Simulation summary

[r2SCAN] CaHLi2P (Cmcm): volume per atom = 14.9 Å³ per atom
[HSE06] Na2SrCaSb2 (P-4m2), 2 + 2 superlattice (remark: doubtful): effective mass of electrons = 0.53 mₑ
[HSE12] tetragonal dichromium boride: volume per atom = 9.0 Å³ per atom [expt.: volume 9.67 Å³/atom (diffraction)]
[r2SCAN] tetragonal zirconium trialuminide: heat of formation = -0.53 eV atom⁻¹ [expt.: formation enthalpy -206.4 kJ/mol (D023 tetragonal (tI16), 298 K, solution calorimetry in liquid Al)]
[MS2] Li2YAg (F-43m): density of states within about 0.4 eV of the Fermi energy = 0.926 states/eV per atom
[PBEsol] FeGe2La2Ru (P-4m2), 1/1 SL: volume per atom = 20.6 Å³ per atom
[PBEsol] ZnCN2 (R-3m): absorption index k at 193 nm = 1.315, isotropically averaged refractive index n(λ → ∞) = 2.230
[r2SCAN] As2Ni2Yb (I4/mmm): heat of formation = -0.79 eV atom⁻¹
[PBEsol] Ag2CaGe2 (I4/mmm): volume per atom = 19.8 Å³ per atom [expt.: volume 20.49 Å³/atom (diffraction)]
[MACE-MPA-0 (machine-learned potential)] Fe2Ni2V (C2/m) (remark: not the ground state): elastic-constant Debye temperature T_D = 432.2 K
[SG4] In3Ni2 (P-3m1): density of states within about 0.4 eV of the Fermi energy = 0.346 states/eV per atom
[rev-vdW-DF2] Zr4S4Se3Te (P3m1): volume per atom = 24.2 Å³ per atom